Calculated properties

crystal, symmetry, case, experimental value, method, remark, result
trigonal zirconium vanadium molybdenum nitride (Zr₂VMo₃N₆), P312, -, -, optB86b-vdW, -, enthalpy of formation -1.03 eV/atom
tetragonal sodium tetrachloroindate, I-4, -, -, GGA-PBEsol, -, lowest zone-center optical phonon frequency (negative if imaginary) 14.70 cm⁻¹
orthorhombic SSeSnSr, Pmm2, -, -, HSE, doubtful, directional harmonic mean hole mass ⟨1/mh*⟩⁻¹ 0.147 mₑ
hexagonal strontium palladium antimonide (SrPdSb), P-6m2, "uniaxial [1-100] strain of +3%, laterally clamped", -, PET-OMAD-S (machine-learned potential), -, strain energy per atom 7.823 meV atom⁻¹; uniaxial tensile stress (negative in compression) 3.080 GPa
tetragonal cesium magnesium hydride (Cs₂MgH₄), I4/mmm, -2.4% isotropic strain within the (100) plane, -, HISS, -, computed smallest valence-to-conduction band gap at the same k-point 4.694 eV
triclinic silver manganese indium telluride (AgMnInTe₃), P1, -, -, PBEsol+DMFT, -, largest persistent d-electron local moment in the paramagnet 4.751 μB; max. instantaneous d moment 4.778 μB
LiNbO3-type magnesium titanium trioxide, -, +1% [11-20] uniaxial strain, "unstrained MgTiO3 (R-3): highest zone-centre phonon = 714 cm⁻¹ (powder, 293 K, Raman spectroscopy)", r²SCAN, without LO-TO splitting, highest phonon wavenumber at q = 0 (without LO–TO splitting) 793 cm⁻¹
orthorhombic lanthanum lutetium oxide (LaLu₃O₆), Pmn2₁, "+2% equibiaxial strain in (100), other strain components zero", -, HSE, -, computed smallest valence-to-conduction band gap at the same k-point 4.019 eV
tetragonal intermetallic MgY₂Cu, P4mm, lattice parameters set to MgY₂Ag values, -, GGA-PBEsol, doubtful: two programs disagree under PBEsol, average DOS within approximately ±0.2 eV of the Fermi level 1.089 states/eV per atom; maximum local spin moment 0.262 μB; direction-averaged Drude plasma frequency 3.655 eV; ωp ∥ c 3.096 eV; (ρλ)_avg over directions 13.32 10⁻¹⁶ Ω m²; in-plane ρλ product 11.73 10⁻¹⁶ Ω m²
monoclinic indium aluminum antimonide (InAl₄Sb₅), Cm, -, -, MS-B86bl, -, V/N 31.1 Å³ per atom
Sr4SSe3, R-3m, -, -, r2SCAN50+SOC, -, computed band gap 5.33 eV
TaNb4Mo, Cmmm, "+2% uniaxial strain along [100], other dimensions held", -, r²SCAN, -, mean NN distance 2.809 angstrom; shortest bond length from Nb to its first coordination sphere 2.784 angstrom; longest Nb–X distance (X = first-shell neighbor) 3.330 angstrom
trigonal Al₂Cd₂S₂Se₃, P-3m1, -, -, PBEsol+D3(BJ), -, average electron effective mass 0.27 mₑ
WGe2, P6222, -, -, SevenNet-0 (machine-learned potential), -, enthalpy of formation 0.01 eV/atom
In2Al3P5, R-3m, -, -, MACE-MPA-0 (machine-learned potential), -, lowest zone-center optical phonon frequency (negative if imaginary) 59.24 cm⁻¹
tetragonal intermetallic CaHfNi₂, P4/mmm, -, -, GGA-PBEsol, -, bulk resistivity at room temperature 13.0 μΩ-cm
trigonal HgMg₃STe₃, P3m1, -, -, r2SCAN+rVV10, -, directional harmonic mean hole mass ⟨1/mh*⟩⁻¹ 0.272 mₑ
triclinic AgBrCl₃Ga, P1, -, -, DFT-LDA, -, enthalpy of formation -1.01 eV/atom
A15 AuNb₃, -, +1.5% isotropic strain within the (111) plane, unstrained AuNb3 (Pm-3n): volume = 17.73 Å³/atom (diffraction), HSE, -, V/N 17.8 Å³ per atom
InAlPAs, Pmm2, -3.6% biaxial strain in the (010) plane, -, PBEsol on HSE06 bands with spin–orbit coupling, -, "spherically averaged electron mobility μn (300 K) 288.7 cm2/V·s; electron mobility (strain-plane average, 300 K) 236.1 cm2/V·s; electron mobility perpendicular to the strained plane at room temperature 393.9 cm2/V·s; directionally averaged hole mobility at room temperature 351.4 cm2/V·s; average hole drift mobility in the plane of strain at room temperature 490.8 cm2/V·s; hole mobility perpendicular to the strained plane at room temperature 72.68 cm2/V·s"
orthorhombic LuMgNO, Pmma, -, -, r2SCAN+D4, without LO-TO splitting, highest phonon wavenumber at q = 0 (without LO–TO splitting) 554 cm⁻¹
Ba2BeN2, I4/mmm, -0.75% uniaxial strain along [100], -, MACE-MPA-0 (machine-learned potential), -, strain energy per atom 0.238 meV atom⁻¹; uniaxial tensile stress (negative in compression) -0.500 GPa
orthorhombic Ge₂N₂O, Cmc2₁, -, -, GGA-PBEsol, doubtful: two programs disagree under PBEsol, enthalpy of formation -0.62 eV/atom
tetragonal cadmium magnesium sulfide (CdMg₂S₃), I-4m2, -, -, PET-OMAD-S (machine-learned potential), -, polycrystalline shear modulus in the Voigt-Reuss-Hill approximation 17.16 GPa; Young's modulus (Voigt–Reuss–Hill average) 46.82 GPa; elastic tensor component C11 86.40 GPa; elastic tensor component C12 36.33 GPa; elastic tensor component C13 50.97 GPa; elastic tensor component C33 67.98 GPa
monoclinic cesium lead zinc oxide (Cs₂PbZn₂O₄), C2/m, -, -, BLYP, -, computed smallest valence-to-conduction band gap at the same k-point 2.005 eV
V4FeW3, Im-3m, +5.4% shear strain between [110] and [001], -, PET-OMAD-S (machine-learned potential), -, lowest zone-center optical phonon frequency (negative if imaginary) 135.4 cm⁻¹
SrAgGe3, I4mm, -, -, SOGGA, -, enthalpy of formation -0.35 eV/atom
L12 Ni₃Pt, -, -, -, GGA-PBEsol, -, average DOS within approximately ±0.2 eV of the Fermi level 1.631 states/eV per atom; average electron speed at the Fermi level 2.540 10⁵ m/s; spin polarisation of the electronic states near the Fermi level -61.28 %; maximum local spin moment 0.680 μB
hexagonal magnesium hafnium boride (MgHf₂B₆), P6/mmm, -, -, PET-MAD-S 1.6 (machine-learned potential), -, bulk elastic modulus 169 GPa
BeZn2O3, Imm2, -, -, PET-MAD-S 1.6 (machine-learned potential), -, V/N 9.9 Å³ per atom
rhombohedral intermetallic Ba₂CuAl₂, R-3m, -, -, HSE, -, computed band gap 0.00 eV
orthorhombic intermetallic PtRh₂Zn, Cmmm, -, -, GGA-PBEsol, -, bulk elastic modulus 246 GPa